1. chalcostibite-type CuSbSe$_2$: HSE computed band gap 0.88 eV [lab value: optical gap = 1.04 eV (taken as an indirect gap, at an unstated temperature, by diffuse reflectance, on a powder)]
2. PdMg$_2$ [#180]: r2SCAN, from the optical spectrum plasma frequency of the Drude term 5.99 eV